First-principles data

We ran r²SCAN+rVV10 on calcite-type AlBO3 (R-3c) and found that its V/N is 7.8 Å³/atom. In the lab, it shows a volume of 7.91 Å³/atom (diffraction).